{"formula": "Ce3ZrO8", "sg": "C2/m, No. 12", "case": "biaxially strained by -1.5% in the (100) plane", "xc": "DFT (PBEsol)", "E_strained − E_unstrained [meV/atom]": 4.831, "average in-plane stress (σ_xx + σ_yy)/2 (tensile > 0) [GPa]": -4.194}
{"formula": "In3Ga5Se8", "case": "sheet, -1% biaxial strain in its plane", "xc": "DFT-LDA", "hole effective mass (harmonic mean over directions) [m_e]": 2.164, "E_strained − E_unstrained [meV/atom]": 1.943, "average in-plane stress σ_2D (+ tensile, − compressive) [N/m]": -0.927}
{"formula": "CdSnSbBi", "sg": "R3m", "case": "-0.75% biaxial strain in the (0001) plane", "xc": "PBE+SOC", "theoretical band gap [eV]": 0.00}
{"formula": "PdNiGe2", "sg": "Pmn21", "case": "+3.6% shear strain between [100] and [001]", "xc": "DFT (PBE)", "average DOS within approximately ±0.2 eV of the Fermi level [states/eV per atom]": 0.314}
{"formula": "CuNi2I6", "case": "two-dimensional (2D) nanosheet", "xc": "HSE06 hybrid DFT", "remark": "doubtful: this k-mesh is coarse for a metal", "electron work function [eV]": 6.05}
{"formula": "gamma′-Fe3NiN", "xc": "DFT-LDA", "net magnetic moment μ [Bohr magnetons per atom]": 1.22, "experimental value": "saturation moment per atom = 1.44 μB"}
{"formula": "B6N5P", "sg": "Cm, No. 8", "xc": "r2SCAN meta-GGA", "K_0 [GPa]": 317}
{"formula": "TlBi", "sg": "Pm-3m, No. 221", "xc": "DFT (PBEsol)", "average DOS within approximately ±0.2 eV of the Fermi level [states/eV per atom]": 0.554, "mean magnitude of the group velocity on the Fermi surface [10⁵ m/s]": 11.50}
{"formula": "LaLuO3", "sg": "P3m1, No. 156", "xc": "DFT (PBEsol)", "Debye temperature Θ_D from the average sound velocity [K]": 271.3}
{"formula": "LuGa2AlO6", "sg": "Cm", "xc": "DFT (PBEsol)", "mean bond length between the Lu site and its 6 nearest neighbours [Å]": 2.166}
{"formula": "W4GaSe8", "sg": "F-43m, No. 216", "xc": "PET-MAD-S 1.6 (machine-learned potential)", "volume per atom [Å³ per atom]": 20.6}
{"formula": "K3Na3MnO4", "sg": "P63mc, No. 186", "xc": "PBE+U", "a [Å]": 8.065, "c lattice constant [Å]": 6.578}
{"formula": "AlBN2", "sg": "Pmma, No. 51", "xc": "SevenNet-l3i5 (machine-learned potential)", "remark": "doubtful: it includes the strain energy of another functional's geometry", "E_f [eV per atom]": -0.84}
{"formula": "Co2Pd", "sg": "I4/mcm, No. 140", "case": "fixed Co2Cu cell", "xc": "SCAN", "theoretical band gap [eV]": 0.00}
{"formula": "A15 Ti3Ir", "sg": "Pm-3n", "xc": "r2SCAN meta-GGA", "a [Å]": 5.000, "density [g cm⁻³]": 8.924, "mean NN distance [Å]": 2.574, "experimental value": "a = 5.012 Å (experimental value quoted from ICSD 641115)"}
{"formula": "ordered W0.5Mo0.5STe", "case": "two-dimensional (2D) nanosheet, biaxial in-plane strain ε = +1%", "xc": "PET-OMat-S (machine-learned potential)", "E_strained − E_unstrained [meV/atom]": 2.391, "average in-plane stress σ_2D (+ tensile, − compressive) [N/m]": 1.140}
{"formula": "Co3NiSi4", "sg": "R3", "case": "+1.5% biaxial strain in the (0001) plane", "xc": "WC", "average DOS within approximately ±0.2 eV of the Fermi level [states/eV per atom]": 0.397, "E_strained − E_unstrained [meV/atom]": 6.323, "average in-plane stress (σ_xx + σ_yy)/2 (tensile > 0) [GPa]": 6.094}
{"formula": "LuGaAl2O6", "sg": "R3, No. 146", "xc": "MACE-MPA-0 (machine-learned potential)", "K_0 [GPa]": 190}
{"formula": "Nb4CS3", "sg": "P3m1", "xc": "PET-MAD-S 1.6 (machine-learned potential)", "K_0 [GPa]": 180}
{"formula": "LiSr5V4O15", "sg": "R-3m, No. 166", "xc": "PBE+U", "net magnetic moment μ [Bohr magnetons per atom]": 0.04}
{"formula": "TaRuRhCo", "sg": "Pmmm, No. 47", "case": "ε_[010] = +1.5%, uniaxial", "xc": "DFT (PBEsol)", "longest Ta–X distance (X = first-shell neighbor) [Å]": 2.696, "⟨ε_⊥⟩ [%]": -0.504}
{"formula": "Nb5CrSn5", "sg": "Immm, No. 71", "xc": "DFT (PBE)", "E_f [eV per atom]": -0.03}
{"formula": "Sr2ZrSnO6", "sg": "Amm2, No. 38", "xc": "HSE06@PBE", "theoretical minimum direct band gap [eV]": 4.760}
{"formula": "delta′-Ti2N", "case": "biaxially strained by -2% in the (100) plane", "xc": "DFT (PBE)", "theoretical band gap [eV]": 0.00}
{"formula": "ScSr2VO6", "sg": "P4/mmm, No. 123", "xc": "PBEsol+U", "average DOS within approximately ±0.2 eV of the Fermi level [states/eV per atom]": 0.105}
{"formula": "ordered Mg0.25Cd0.75S0.25Se0.75", "sg": "R3m, No. 160", "case": "sheared by +1.8% between the [1-100] and [11-20] axes", "xc": "optB88-vdW", "hole effective mass (harmonic mean over directions) [m_e]": 0.298}
{"formula": "GeSb2Se2Te2", "case": "two-dimensional (2D) nanosheet, +2.25% uniaxial strain along the shortest lattice vector, other dimensions fixed", "xc": "HSE06 hybrid DFT", "remark": "doubtful: the k-points may have missed a band edge, or a crossing of bands", "theoretical band gap [eV]": 0.89}
{"formula": "L10 MnPt", "case": "biaxially strained by +1% in the (001) plane", "xc": "DFT (PBEsol)", "remark": "doubtful: the run may have ended in a false, metastable or unconverged electronic or spin state", "a [Å]": 2.771, "c lattice constant [Å]": 3.653, "density [g cm⁻³]": 14.80, "mean NN distance [Å]": 2.679, "shortest Mn nearest-neighbour distance [Å]": 2.679, "longest Mn–X distance (X = first-shell neighbor) [Å]": 2.771, "experimental value": "unstrained MnPt (L1_0, P4/mmm): a = 2.83, c = 3.665 Å (primitive tetragonal cell)"}
{"formula": "YSc2Ga3N6", "sg": "P3m1", "xc": "DFT (PBEsol)", "E_f [eV per atom]": -1.03}
{"formula": "Hf2ZrTiO8", "sg": "P-42m", "xc": "HSE06 hybrid DFT", "theoretical minimum direct band gap [eV]": 5.240}
{"formula": "VNCl", "sg": "Cmmm, No. 65", "case": "under 6 GPa", "xc": "LAK", "average DOS within approximately ±0.2 eV of the Fermi level [states/eV per atom]": 0.190, "spin polarisation of the electronic states near the Fermi level [%]": 44.92, "largest single-site spin moment (m_max) [μ_B]": 1.221}
{"formula": "TiVCo2Si2", "sg": "P21/m, No. 11", "xc": "DFT (PBE)", "remark": "doubtful: the average over energy may be far from the value at the Fermi level itself, and can even change the other way", "average DOS within approximately ±0.4 eV of the Fermi level [states/eV per atom]": 0.725}